First-principles data

DFT-PBEsol gives C4HfNbTa2 (space group Cmmm) a density of states within about 0.4 eV of the Fermi level of 0.309 states/eV per atom.
DFT-PBEsol predicts that PtRu2(001) surface (space group Immm) (film 8.2 angstroms in thickness) has a density of states within about 0.2 eV of the Fermi level of 1.602 states/eV per atom.
When O2Zr (tetragonal, P42/nmc) is measured, the mean surface energy is 0.9 J/m² (nanostructure, surface enthalpy, nanocrystalline samples, area from XRD crystallite size, oxide melt solution calorimetry). DFT-PBE gives tetragonal O2Zr(100) surface (film 9.0 angstroms in thickness) (remark: doubtful: it includes the strain energy of another functional's geometry) a surface energy of 1.29 J/m2.
PBE+D3 gives ordered GaSb0.25P0.75 (space group P-43m) a theoretical widest gap near the Fermi level of 0.330 eV and a theoretical gap between filled and empty levels of 0.330 eV.
Experiment gives HgS (F-43m) an optical gap of 0.54 eV (film, absorption edge from transmission and reflection). DFT-PBEsol gives a (110)-oriented surface of metacinnabar (HgS) (film 4.2 angstroms in thickness) a theoretical band gap of 1.21 eV.
LDA (VWN) gives a (11-20) slab of NTi (≈7 Å thick, Ti → Mo substitution at the outermost Ti sites) a density of states within about 0.2 eV of the Fermi level of 0.676 states/eV per atom.
DFT-PBEsol gives NiPt(11-20) surface (space group R-3m) (film 4.0 angstroms in thickness) a density of states within about 0.2 eV of the Fermi level of 1.778 states/eV per atom, a spin polarisation near the Fermi level of -71.20 % and a largest spin moment on one atom of 0.901 μB.
DFT (r2SCAN) predicts that the (11-20) surface of In4GaSb5 (space group R3m) (9.3 Å film) has an electron affinity of 3.90 eV.